Computed values

DFT-PBE run on monoclinic Ti2BiNaO6 (space group No. 12) finished: ε∞ (isotropic average) = 4.551, static refractive index n(0) averaged over directions = 2.133 [measured: Na0.5Bi0.5TiO3 (alloy, R3c): refractive index = 2.346 (film, at 2066 nm, ellipsometry)]
DFT-PBE run on trigonal YLaO3(11-20) surface (space group No. 156), 3.8 Å film finished: E_vac − E_CBM = 1.42 eV
DFT-PBEsol run on hexagonal ordered Hf0.5Zr0.5N(11-20) surface (space group No. 187), 7.9 Å film finished: E_vac − EF = 3.81 eV
r2SCAN+D3(BJ) run on trigonal ordered NbWS2.5Se1.5 (space group No. 156), neutral antisite S on the Se sublattice (S_Se) (site 2 of 3), 48-atom cell finished: density of electronic states g(E) within roughly 0.4 eV on either side of the Fermi level = 0.337 states/eV per atom
DFT-PBEsol run on orthorhombic ordered Ta0.75Nb0.25C (space group No. 47) finished: density of electronic states g(E) within roughly 0.4 eV on either side of the Fermi level = 0.321 states/eV per atom
LAK run on rhombohedral InS (space group No. 160), ultrathin sheet, 4 layers finished: computed bandgap energy = 1.75 eV [measured: bulk InS (Pnnm): band gap = 1.9 eV (single crystal, 300 K, optical measurements)]
PBE+D3(BJ) run on tetragonal ZnO (space group No. 136), neutral O self-interstitial (O_i), 32-atom cell finished: computed largest eigenvalue gap in the neighborhood of the Fermi level = 1.058 eV, computed electronic gap between occupied and empty levels = 1.058 eV [measured: undoped ZnO (wurtzite): band gap = 3.44 eV (direct, T up to about 10 K)]
DFT-PBEsol run on tetragonal HfTiCN (space group No. 123), under -1% of biaxial strain in the (001) plane (on the ordered crystal's own axes) finished: a-axis length = 3.076 Å, lattice constant c = 4.472 Å
revPBE+D3(BJ) run on tetragonal CeO2(100) surface (space group No. 141), 6.4 Å film finished: ionisation energy = 4.90 eV [measured: CeO2 (Fm-3m): ionisation energy = 8.1 eV (film, (100) face, photoelectron spectroscopy)]
DFT-PBE run on tetragonal CuPtHf2(110) surface (space group No. 123), 7.0 Å film finished: density of electronic states g(E) within roughly 0.2 eV on either side of the Fermi level = 1.103 states/eV per atom
PBE+D3(BJ) run on monoclinic ordered InTe0.5Se0.5 (space group No. 8), ultrathin sheet, 2 layers finished: cleaving energy = 0.32 J/m²
HSE06+D3(BJ) run on orthorhombic K2SeS2 (space group No. 36) (remark: doubtful: it includes the strain energy of another functional's geometry) finished: mixing enthalpy with respect to Cmc21 K2S3 and Cmc21 K2Se3 = -7.193 meV atom⁻¹
PET-OMat-S+D3(BJ) (machine-learned potential) run on trigonal GaIn2Sc6N9 (space group No. 162) finished: volume = 11.4 Å³/atom
DFT-PBEsol run on rhombohedral ordered Hf0.5Zr0.5C(10-10) surface (space group No. 166), 4.7 Å film finished: density of electronic states g(E) within roughly 0.2 eV on either side of the Fermi level = 0.852 states/eV per atom
DFT-r2SCAN run on CsCl-type GaIr, substitutional Fe impurity at the Ir site (Fe_Ir), 1 in 16 finished: a-axis length = 3.022 Å, average distance from the dopant site to its 8 nearest neighbors = 2.537 Å, per-atom volume change ΔV/V0 = -0.779 %
DFT-PBE run on tetragonal TaAlBa2O6 (space group No. 123), substitutional Cd impurity at the Al site (Cd_Al), 1 in 4 finished: a-axis length = 4.027 Å, lattice constant c = 8.708 Å, average distance from the dopant site to its 6 nearest neighbors = 2.320 Å, per-atom volume change ΔV/V0 = 7.382 %